First-principles data

crystal  space group  system  experiment  theory  remark  result
CsRbHOCl  P1  +1.5% (001) biaxial strain  -  r2SCAN  -  unit-cell parameter a 4.555 Å; lattice parameter b 4.552 Å; lattice parameter c 6.897 Å; theoretical density 3.212 g/cc; mean nearest-neighbor separation 2.128 Å; (001) out-of-plane strain -0.771 %
La2ZrTiGe2  Immm  -  -  PBEsol  without LO-TO splitting  ω_max(Γ) 243 cm⁻¹
cubic boron phosphide  -  -2.4% (111) biaxial strain  unstrained BP (F-43m): volume 11.77 Å³/atom (diffraction)  PBEsol  -  volume per atom 11.0 Å³/atom
Ta₂CrCo  Fm3̄m  -  -  r2SCAN  -  magnetic moment per atom 0.27 μB/atom